DFT results

Task: estimate the r2SCAN result for Ti3TaRu3Co (P4mm).
Answer: average volume per atom 14 Å^3/atom

Q: What does SCAN+rVV10 give for GeSb<sub>4</sub>STe<sub>6</sub> (P-3m1)?
A: The average volume per atom is 30 Å^3/atom.

Task: estimate the PBEsol+D3 result for Al<sub>2</sub>NP (R3m) (biaxial ε<sub>∥</sub> = +0.8%, (10-10) plane).
Answer: average volume per atom 15 Å^3/atom

Task: estimate the PET-OMAD-S (machine-learned potential) result for Ti<sub>4</sub>GaC<sub>3</sub> (titanium gallium carbide) (P6<sub>3</sub>/mmc).
Answer: average volume per atom 12 Å^3/atom

Task: estimate the LDA result for YMnFeGe<sub>2</sub> (yttrium manganese iron germanide) (I-4m2).
Answer: average volume per atom 15 Å^3/atom

Task: estimate the r2SCAN result for L12 Fe<sub>3</sub>Ge (remark: doubtful).
Answer: average volume per atom 12 Å^3/atom
When Fe3Ge (P63/mmc) is measured, the volume is 12.21 Å³/atom (diffraction).

Task: estimate the MS2 result for α-AgGaO2 (R-3m).
Answer: average volume per atom 12 Å^3/atom
Experimentally, AgGaO2 (Pna21) has a volume of 13.59 Å³/atom (293 K, diffraction).

Task: estimate the rev-vdW-DF2 result for SnIn4Te7 (P-3m1) (remark: doubtful: two programs disagree under rev-vdW-DF2).
Answer: average volume per atom 31 Å^3/atom

Task: estimate the r2SCAN result for Sn<sub>2</sub>GeSeTe<sub>2</sub> (P3m1) (biaxial ε<sub>∥</sub> = -3%, (0001) plane).
Answer: average volume per atom 29 Å^3/atom

Q: What does PBEsol give for Ta2Nb2Ru5Co (Cm) (Cm order with 80% unlike pairs) (remark: doubtful: it relaxed to a cell whose proportions differ from the given one's by over 8%)?
A: The average volume per atom is 15 Å^3/atom.

Q: What does MACE-MPA-0 (machine-learned potential) give for the W-Mo compound W<sub>3</sub>Mo<sub>4</sub> (Fmm2) (external pressure of 6 GPa)?
A: The average volume per atom is 16 Å^3/atom.

Task: estimate the PET-OMat-S (machine-learned potential) result for Nb<sub>3</sub>CoNi<sub>2</sub>Si<sub>3</sub> (niobium cobalt nickel silicide) (P3m1).
Answer: average volume per atom 15 Å^3/atom

Task: estimate the PBEsol result for SnGe5Pb2 (Pmm2) (-0.75% uniaxial strain along [001]).
Answer: average volume per atom 28 Å^3/atom

Q: What does HSE06 give for the Ti-Ta-Nb-Ru compound TiTa<sub>3</sub>Nb<sub>2</sub>Ru<sub>6</sub> (P4mm)?
A: The average volume per atom is 15 Å^3/atom.

Task: estimate the PET-OMat-S (machine-learned potential) result for the Mn-Fe-Pt-Ni compound Mn<sub>2</sub>Fe<sub>4</sub>PtNi<sub>5</sub> (Pmm2).
Answer: average volume per atom 12 Å^3/atom

Task: estimate the PET-MAD-S 1.6 (machine-learned potential) result for the Y-Sc-Pd compound YSc<sub>2</sub>Pd<sub>3</sub> (P4/mmm).
Answer: average volume per atom 19 Å^3/atom

Q: What does PET-OMat-S (machine-learned potential) give for KNaTa<sub>2</sub>O<sub>6</sub> (potassium sodium tantalum oxide) (Amm2) (external pressure of 7.5 GPa)?
A: The average volume per atom is 12 Å^3/atom.

Task: estimate the AM05 result for K<sub>5</sub>PtAuO<sub>2</sub> (potassium platinum gold oxide) (P4/mmm).
Answer: average volume per atom 28 Å^3/atom

Q: What does r²SCAN+rVV10 give for r-boron nitride (R3m)?
A: The average volume per atom is 9 Å^3/atom.
As measured, BN (F-43m) has a volume of 5.91 Å³/atom (diffraction).

Q: What does r2SCAN give for HfPdSi (Pnma) (+1.5% biaxial strain in the (001) plane)?
A: The average volume per atom is 16 Å^3/atom.
Measurements on unstrained HfPdSi (Pnma) find a volume of 16.05 Å³/atom (diffraction).

Task: estimate the SOGGA result for Ti2CdI4 (C2/m) (-0.8% biaxial strain in the (001) plane).
Answer: average volume per atom 31 Å^3/atom

Q: What does r2SCAN give for K2SrPbSn2O7 (P3)?
A: The average volume per atom is 21 Å^3/atom.

Q: What does PET-OMat-S (machine-learned potential) give for Ba<sub>2</sub>ScTaO<sub>6</sub> (barium scandium tantalum oxide) (P4/mmm)?
A: The average volume per atom is 14 Å^3/atom.

Q: What does r2SCAN give for Zr2MnNi2 (Immm)?
A: The average volume per atom is 16 Å^3/atom.

Q: What does PET-OMat-S (machine-learned potential) give for TiHfGe<sub>2</sub>O<sub>8</sub> (Imm2)?
A: The average volume per atom is 11 Å^3/atom.

Q: What does SCAN+rVV10 give for In<sub>2</sub>HfCl<sub>6</sub> (indium hafnium chloride) (P-3m1)?
A: The average volume per atom is 27 Å^3/atom.

Task: estimate the WC result for La<sub>2</sub>NaO<sub>3</sub>H (Immm).
Answer: average volume per atom 14 Å^3/atom

Q: What does r2SCAN give for Mg3IrAu2 (P4/mmm)?
A: The average volume per atom is 16 Å^3/atom.

Q: What does PBEsol give for SnSiFe<sub>6</sub>Ge<sub>4</sub> (P6/mmm)?
A: The average volume per atom is 14 Å^3/atom.

Q: What does PET-MAD-S 1.6 (machine-learned potential) give for NaTiSe<sub>4</sub> (sodium titanium selenide) (P2<sub>1</sub>/c) (biaxial ε<sub>∥</sub> = +2%, (010) plane)?
A: The average volume per atom is 25 Å^3/atom.
Experimentally, unstrained NaTiSe4 (P21/c) has a volume of 23.86 Å³/atom (diffraction).

Task: estimate the MACE-MPA-0 (machine-learned potential) result for indium bismuthide (P4/nmm).
Answer: average volume per atom 32 Å^3/atom
Experimentally, InBi (P4/nmm) has a volume of 29.88 Å³/atom (diffraction).

Task: estimate the MACE-MPA-0 (machine-learned potential) result for Ti12CO3N2 (Cmm2) (at 7.5 GPa).
Answer: average volume per atom 12 Å^3/atom